Simulation summary

[r2SCAN+rVV10] He [Im-3m], 1.5 GPa: cell volume per atom = 10.4 Å^3/atom
[MACE-MPA-0 (machine-learned potential)] MgPb3SnS5 [R3m]: cell volume per atom = 24.8 Å^3/atom
[PET-OMat-S (machine-learned potential)] Mn3Fe2Ni2 [Imm2], 15 GPa: cell volume per atom = 10.0 Å^3/atom
[HSE06+D3(BJ)] Zr3Se2Te4 [P-3m1], biaxial ε_∥ = -1.5%, (0001) plane: cell volume per atom = 25.8 Å^3/atom
[rev-vdW-DF2] SnSSe [P63mc], +1% biaxial strain in the (0001) plane: cell volume per atom = 25.1 Å^3/atom
[HSEsol+SOC] MgHfPtZn [P4_2/mmc], biaxial ε_∥ = +3.6%, (001) plane: cell volume per atom = 17.4 Å^3/atom
[DFT-PBEsol] rhombohedral Ni3C: cell volume per atom = 9.5 Å^3/atom
[DFT-PBEsol] Ge5Se4Te [Immm]: cell volume per atom = 22.4 Å^3/atom
[hybrid DFT (HSE06)] InGeP [P3m1], -1.5% biaxial strain in the (0001) plane: cell volume per atom = 24.2 Å^3/atom
[PET-MAD-S 1.6+D3(BJ) (machine-learned potential)] La2Te2HF [P-6m2]: cell volume per atom = 23.3 Å^3/atom
[PET-OMat-S (machine-learned potential)] epsilon carbide (Fe3C), biaxial ε_∥ = -0.75%, (0001) plane: cell volume per atom = 10.0 Å^3/atom; vs lab value: unstrained Fe3C (Pnma): volume = 9.66 Å³/atom (20 K, diffraction)
[HISS] TaNb2MoCo8 [P3m1], 10 GPa (remark: doubtful: the cell isn't fully relaxed): cell volume per atom = 12.7 Å^3/atom
[r2SCAN+D3(BJ)] C8H6O4S2W [P-1], at 3 GPa (remark: doubtful: the cell isn't fully relaxed): cell volume per atom = 11.1 Å^3/atom; vs lab value: C8H6O4S2W (P-1) at ambient pressure: volume = 13.60 Å³/atom (100 K, diffraction)
[DFT (r2SCAN)] CsCN [Pmmn]: cell volume per atom = 31.5 Å^3/atom
[EAM (force field)] CoAg [P2_1/m] (remark: doubtful): cell volume per atom = 14.3 Å^3/atom
[PET-OMAD-S (machine-learned potential)] Ti2BiSb3 [Fmm2], biaxial ε_∥ = -0.5%, (001) plane: cell volume per atom = 21.5 Å^3/atom
[DFT (r2SCAN)] CoPd2 [Immm], +2.25% biaxial strain in the (001) plane: cell volume per atom = 14.3 Å^3/atom
[MACE-MPA-0 (machine-learned potential)] Zr4Co7Ge6 [Im-3m]: cell volume per atom = 14.6 Å^3/atom
[rev-vdW-DF2] Sn4SeS3 [P-1]: cell volume per atom = 24.9 Å^3/atom
[r2SCAN+D3(BJ)] Y2CBrCl [P1]: cell volume per atom = 22.8 Å^3/atom
[DFT-PBEsol] Sr6AlInO2 [Fm-3m], biaxial ε_∥ = +1.5%, (001) plane: cell volume per atom = 27.4 Å^3/atom
[DFT-PBEsol] CoAl3 [P6_3/mmc]: cell volume per atom = 13.8 Å^3/atom
[hybrid DFT (HSE06)] Sn4Hg2S3Te3 [Pm], 3 GPa: cell volume per atom = 27.9 Å^3/atom
[PET-MAD-S 1.6 (machine-learned potential)] MgZn3W4Se16 [C2]: cell volume per atom = 24.8 Å^3/atom
[rVV10] W2ZrS5Te [P3m1]: cell volume per atom = 21.1 Å^3/atom
[DFT-PBEsol] Al5N2As2Sb [R3m]: cell volume per atom = 18.1 Å^3/atom
[DFT-PBEsol] PbZrO3 [R-3] (remark: doubtful: two programs disagree under PBEsol): cell volume per atom = 16.3 Å^3/atom; vs lab value: PbZrO3 (Pbam): volume = 14.27 Å³/atom (100 K, diffraction)
[r2SCAN+D3(BJ)] B2S2O9 [C2], 6 GPa: cell volume per atom = 9.4 Å^3/atom
[PET-OMat-S (machine-learned potential)] FeNi9Zn2 [P4/mmm], -1% biaxial strain in the (001) plane: cell volume per atom = 11.1 Å^3/atom
[PET-OMat-S (machine-learned potential)] Mn2Ga3 [P-3m1], -2.4% biaxial strain in the (0001) plane: cell volume per atom = 15.0 Å^3/atom
[DFT-PBEsol] NaFeHfTe4 [Cm]: cell volume per atom = 26.6 Å^3/atom
[hybrid DFT (HSE06)] Y3Ga3In2N8 [P2/m]: cell volume per atom = 12.5 Å^3/atom